First-principles data

211 MAX phase AlTi2C, under 3 GPa by PBE → length of lattice vector a 3.046 Å, lattice constant c 13.63 Å, mass per unit volume 4.084 g/cm^3, average nearest-neighbour interatomic distance 2.291 Å, d_min(Al–first shell) 2.866 Å, distance from aluminum to the furthest atom in its first coordination sphere 3.046 Å [measured: AlTi2C (211 MAX phase, P63/mmc) at ambient pressure: density 4.1 g/cm³; AlTi2C (P63/mmc) at ambient pressure: a = 3.063, c = 13.645 Å (powder, X-ray diffraction)]
Ni2Fe3 (space group C2/m), -2.25% axial strain in the [001] direction by PBE → length of lattice vector a 11.77 Å, b-axis lattice constant 4.028 Å, lattice constant c 2.412 Å, mass per unit volume 8.360 g/cm^3, average nearest-neighbour interatomic distance 2.412 Å, d_min(Fe–first shell) 2.412 Å
Ge3Sn3N8 (space group R-3m), (11-20) biaxial strain, ε = -1% by PBEsol → length of lattice vector a 6.084 Å, lattice constant c 14.81 Å, mass per unit volume 7.143 g/cm^3, average nearest-neighbour interatomic distance 1.965 Å, d_min(N–first shell) 1.862 Å, distance from nitrogen to the furthest atom in its first coordination sphere 2.154 Å
MoWS2Se2 (space group Pm), (001) biaxial strain, ε = +3% by r2SCAN+D3(BJ) → length of lattice vector a 5.766 Å, b-axis lattice constant 3.331 Å, lattice constant c 12.60 Å, mass per unit volume 6.885 g/cm^3, average nearest-neighbour interatomic distance 2.464 Å, d_min(Mo–first shell) 2.428 Å
Zn5Mg3O8 (space group Pm), +2% axial strain in the [001] direction by r2SCAN → length of lattice vector a 7.793 Å, b-axis lattice constant 3.234 Å, lattice constant c 7.584 Å, mass per unit volume 4.602 g/cm^3, average nearest-neighbour interatomic distance 1.971 Å, d_min(O–first shell) 1.957 Å
Ge2Bi2Te5 (space group Cm) by r2SCAN → length of lattice vector a 13.78 Å, b-axis lattice constant 6.174 Å, lattice constant c 9.723 Å, mass per unit volume 6.632 g/cm^3, average nearest-neighbour interatomic distance 2.846 Å, β (conventional cell) 133.3 ° [measured: Ge2Bi2Te5 (trigonal, P-3m1): density 7.28 g/cm³ (87 K, calculated from lattice parameters)]
CaZn2Sb2 (space group I4/mmm), at 4 GPa by PBEsol → length of lattice vector a 4.003 Å, lattice constant c 13.95 Å, mass per unit volume 6.156 g/cm^3, average nearest-neighbour interatomic distance 2.819 Å, average distance from the Zn site to its 8 nearest neighbors 2.766 Å
Au6CSi2 (space group P-62m) by PBEsol → length of lattice vector a 7.797 Å, lattice constant c 2.778 Å, mass per unit volume 14.19 g/cm^3, average nearest-neighbour interatomic distance 2.462 Å, d_min(C–first shell) 2.209 Å, distance from carbon to the furthest atom in its first coordination sphere 2.209 Å
W2MoSi6 (space group C2/m) by PBE → length of lattice vector a 8.502 Å, b-axis lattice constant 3.228 Å, lattice constant c 9.677 Å, mass per unit volume 8.544 g/cm^3, average nearest-neighbour interatomic distance 2.606 Å, β (conventional cell) 112.3 °
ZnNi2La (space group P63/mmc) by PBEsol → length of lattice vector a 5.194 Å, lattice constant c 16.16 Å, mass per unit volume 8.487 g/cm^3, average nearest-neighbour interatomic distance 2.602 Å, d_min(La–first shell) 2.907 Å, distance from lanthanum to the furthest atom in its first coordination sphere 3.356 Å
CsCl-type RuSi (space group Pm-3m) by PBE → length of lattice vector a 2.935 Å, mass per unit volume 8.479 g/cm^3, average nearest-neighbour interatomic distance 2.542 Å, d_min(Si–first shell) 2.542 Å, distance from silicon to the furthest atom in its first coordination sphere 2.542 Å [measured: a = 2.9 Å (α, CsCl type), density 8.5 g/cm³ (β, B2)]
CuPt-type GaInP2 by PBE → length of lattice vector a 4.053 Å, lattice constant c 19.93 Å, mass per unit volume 4.331 g/cm^3, average nearest-neighbour interatomic distance 2.434 Å, d_min(Ga–first shell) 2.377 Å, distance from gallium to the furthest atom in its first coordination sphere 2.454 Å
Ni5MnCoFe7 (space group P4mm) by PBEsol (remark: doubtful) → length of lattice vector a 2.459 Å, lattice constant c 24.67 Å, mass per unit volume 8.888 g/cm^3, average nearest-neighbour interatomic distance 2.456 Å
NbW2MoS5Te3 (space group Pm), -2% biaxial strain in the (001) plane by r2SCAN+D3(BJ) → length of lattice vector a 5.646 Å, b-axis lattice constant 3.212 Å, lattice constant c 13.48 Å, mass per unit volume 7.467 g/cm^3, average nearest-neighbour interatomic distance 2.488 Å, d_min(Nb–first shell) 2.401 Å
ilmenite-type NbLiO3, under 8 GPa by PBEsol → length of lattice vector a 5.104 Å, lattice constant c 13.55 Å, mass per unit volume 4.817 g/cm^3, average nearest-neighbour interatomic distance 1.909 Å, d_min(O–first shell) 1.877 Å, distance from oxygen to the furthest atom in its first coordination sphere 2.154 Å [measured: NbLiO3 (R-3) at ambient pressure: a = 5.212, c = 14.356 Å (diffraction); NbLiO3 (point group 3m, R3c) at ambient pressure: density 4.7 g/cm³ (single crystal)]
La2SrP2Cl2 (space group Cc), (001) biaxial strain, ε = +1% by PBEsol → length of lattice vector a 9.198 Å, b-axis lattice constant 12.75 Å, lattice constant c 7.405 Å, mass per unit volume 4.565 g/cm^3, average nearest-neighbour interatomic distance 2.872 Å, d_min(Cl–first shell) 2.889 Å
Hg3S2Te (space group C2) by PBE+D3(BJ) → length of lattice vector a 7.669 Å, b-axis lattice constant 4.216 Å, lattice constant c 9.686 Å, mass per unit volume 8.421 g/cm^3, average nearest-neighbour interatomic distance 2.466 Å, β (conventional cell) 92.14 °
Li5Cl4Br (space group Immm), (010) biaxial strain, ε = +2.4% by PBEsol → length of lattice vector a 3.715 Å, b-axis lattice constant 5.067 Å, lattice constant c 18.60 Å, mass per unit volume 2.433 g/cm^3, average nearest-neighbour interatomic distance 2.534 Å, d_min(Br–first shell) 2.533 Å
MoW2NbSe8 (space group Pmm2) by rev-vdW-DF2 → length of lattice vector a 3.342 Å, b-axis lattice constant 12.93 Å, lattice constant c 5.788 Å, mass per unit volume 7.892 g/cm^3, average nearest-neighbour interatomic distance 2.550 Å, d_min(Se–first shell) 2.541 Å
PrFe6Sn6 (space group Cmcm) by PBE → length of lattice vector a 9.042 Å, b-axis lattice constant 18.88 Å, lattice constant c 5.462 Å
CrLa2O6 (space group I-42m), (001) biaxial strain, ε = -1% by PBE → length of lattice vector a 4.256 Å, lattice constant c 15.77 Å, mass per unit volume 4.950 g/cm^3, average nearest-neighbour interatomic distance 1.996 Å, d_min(La–first shell) 2.425 Å, distance from lanthanum to the furthest atom in its first coordination sphere 2.460 Å
Co2Zr (space group Fd-3m) by PBEsol → length of lattice vector a 6.799 Å, mass per unit volume 8.839 g/cm^3, average nearest-neighbour interatomic distance 2.542 Å [measured: a = 6.95 Å (C15), density 8.46 g/cm³]
CoLi8O6 (space group P63cm), +2% axial strain in the [0001] direction by PBE → length of lattice vector a 5.461 Å, lattice constant c 11.12 Å, mass per unit volume 2.434 g/cm^3, average nearest-neighbour interatomic distance 1.903 Å, d_min(O–first shell) 1.747 Å, distance from oxygen to the furthest atom in its first coordination sphere 2.144 Å
Sn5CdMg2O8 (space group Pm) by rev-vdW-DF2 → length of lattice vector a 8.066 Å, b-axis lattice constant 3.653 Å, lattice constant c 9.816 Å, mass per unit volume 5.218 g/cm^3, average nearest-neighbour interatomic distance 2.116 Å, β (conventional cell) 103.8 °
Ta3Nb3Ge2 (space group R32), +1.5% uniaxial strain along [0001] by PBEsol → length of lattice vector a 7.188 Å, lattice constant c 8.985 Å, mass per unit volume 11.98 g/cm^3, average nearest-neighbour interatomic distance 2.633 Å, d_min(Nb–first shell) 2.559 Å, distance from niobium to the furthest atom in its first coordination sphere 3.173 Å
Sn2La3Ca3 (space group Pmmm) by PBEsol → length of lattice vector a 4.906 Å, b-axis lattice constant 4.964 Å, lattice constant c 10.07 Å, mass per unit volume 5.242 g/cm^3, average nearest-neighbour interatomic distance 3.475 Å, d_min(La–first shell) 3.455 Å
Ge4Si (space group C2/m), (100) biaxial strain, ε = -0.8% by PBE → length of lattice vector a 13.36 Å, b-axis lattice constant 4.004 Å, lattice constant c 9.797 Å, mass per unit volume 4.621 g/cm^3, average nearest-neighbour interatomic distance 2.436 Å, d_min(Si–first shell) 2.375 Å
AlGa4AsPSb3 (space group Cm), -3% axial strain in the [001] direction by PBE → length of lattice vector a 13.95 Å, b-axis lattice constant 4.255 Å, lattice constant c 10.04 Å, mass per unit volume 4.933 g/cm^3, average nearest-neighbour interatomic distance 2.514 Å, d_min(As–first shell) 2.490 Å
Ge5S4Se6 (space group P-3m1), (0001) biaxial strain, ε = +2.4% by rev-vdW-DF2 → length of lattice vector a 3.628 Å, lattice constant c 29.04 Å, mass per unit volume 4.842 g/cm^3, average nearest-neighbour interatomic distance 2.547 Å, d_min(S–first shell) 2.495 Å, distance from sulfur to the furthest atom in its first coordination sphere 2.504 Å
Cd4Zn2SSe5 (space group P3m1), -1% biaxial strain in the (0001) plane by r2SCAN → length of lattice vector a 4.143 Å, lattice constant c 20.91 Å, mass per unit volume 5.382 g/cm^3, average nearest-neighbour interatomic distance 2.522 Å, d_min(Zn–first shell) 2.446 Å, distance from zinc to the furthest atom in its first coordination sphere 2.508 Å
CoMgCr4O8 (space group F-43m) by PBEsol (remark: not the ground state) → length of lattice vector a 8.311 Å, mass per unit volume 4.851 g/cm^3, average nearest-neighbour interatomic distance 1.968 Å
Ga3ScO6 (space group Cm), (001) biaxial strain, ε = +0.8% by PBEsol → length of lattice vector a 11.22 Å, b-axis lattice constant 3.073 Å, lattice constant c 6.428 Å, mass per unit volume 5.461 g/cm^3, average nearest-neighbour interatomic distance 1.919 Å, d_min(Sc–first shell) 1.982 Å